formula & symmetry & system & experiment & theory & remark & result \\
\hline
GeSnC3 & Imm2 & - & - & MVS & - & N(E) within ~0.4 eV of E$_F$ 0.117 states/eV per atom \\
Y$_2$CSe & R$\bar{3}$m, #166 & - & - & vdW-DF3-opt1 & - & theoretical band-gap energy 0.00 eV \\
CsRb$_3$Cd$_2$Sn$_2$ & Pm, #6 & neutral Rb vacancy defect (site 1 of 3), 32 atoms per supercell & - & r2SCAN+D3(BJ)-ATM & doubtful: the moment doesn't fit the electron count, so bands are partly filled on this k-mesh & total spin moment per cell 0.752 Bohr magnetons; highest spin moment of any atom 0.145 Bohr magnetons \\
selenium(111) slab & Pm$\bar{3}$m, #221 & film 16.1 angstroms in thickness & - & DFT-LDA & doubtful & N(E) within ~0.2 eV of E$_F$ 0.548 states/eV per atom \\
SrLa$_2$P$_2$N$_6$ & P$\bar{1}$, #2 & neutral P vacancy defect, 33 atoms per supercell & - & CAM-B3LYP & - & theoretical largest spacing between adjacent energy levels near the Fermi level 5.011 eV; theoretical HOMO-LUMO energy gap ΔE$_{HL}$ 5.011 eV; total spin moment per cell 1 Bohr magnetons; highest spin moment of any atom 0.209 Bohr magnetons \\
FeCoNi$_2$ & P$\bar{3}$m1, #164 & - & - & GGA-PBEsol & - & enthalpy of formation 0.01 eV atom⁻¹ \\
BaMg$_2$O$_3$(100) slab & Immm, #71 & film 8.9 angstroms in thickness & - & GGA-PBEsol & - & specific surface energy 1.31 J m-2 \\
Co$_4$Pt$_5$Ni & P4/mmm, #123 & - & - & r2SCAN meta-GGA & - & enthalpy of formation -0.15 eV atom⁻¹ \\
Ti$_2$RhC(11$\bar{2}$0) slab & R$\bar{3}$m, #166 & film 7.4 angstroms in thickness & - & HSE12 & doubtful: it includes the strain energy of another functional's geometry & specific surface energy 2.52 J m-2 \\
W4Te5S3 & Cm & - & - & DFT-LDA & doubtful & CBM effective mass 0.53 m₀ \\
GeSi$_3$(001) slab & Pmmn, #59 & slab thickness 16.4 Å, H-passivated & - & GGA-PBEsol & - & ionization energy 4.71 eV \\
zircon-type scandium vanadate & - & - & volume 11.79 Å³/atom (296 K, diffraction) & PBEsol+U & - & V/N 11.6 Å³/atom \\
CaZn$_3$PS$_2$Cl & Immm, #71 & - & - & SevenNet-0 (machine-learned potential) & - & V/N 20.3 Å³/atom \\
V$_2$MnSn$_5$Si & C2, #5 & - & - & PET-OMat-S (machine-learned potential) & doubtful: it relaxed to a cell whose proportions differ from the given one's by over 8% & arithmetic mean of the Voigt and Reuss shear moduli 18.85 GPa; modulus of elasticity (Hill average) 50.01 GPa; highest Γ-point phonon frequency of the simulation cell 330.3 cm-1; Poisson's ratio (Voigt–Reuss–Hill average) 0.327; aggregate compressional wave velocity V$_P$ 3.167 km/s; aggregate shear-wave velocity V$_S$ 1.607 km/s \\
CaPt2Ga2 & P4/nmm & neutral Pt-on-Ca antisite, 30-atom cell & - & r2SCAN meta-GGA & - & N(E) within ~0.4 eV of E$_F$ 0.377 states/eV per atom \\
VCuGa2 & P4/mmm & neutral Ga-on-V antisite, 32-atom cell & - & r2SCAN+SOC & - & N(E) within ~0.4 eV of E$_F$ 0.429 states/eV per atom \\